{"compound": "Al2 Ca1 O4", "space_group": "P21/m", "method": "HSE", "lattice parameter along the a axis [Å]": 5.548, "b [Å]": 3.767, "lattice constant c [Å]": 7.044, "measured": "a = 5.556, b = 3.763, c = 7.056 Å (on the paper's own axes)"}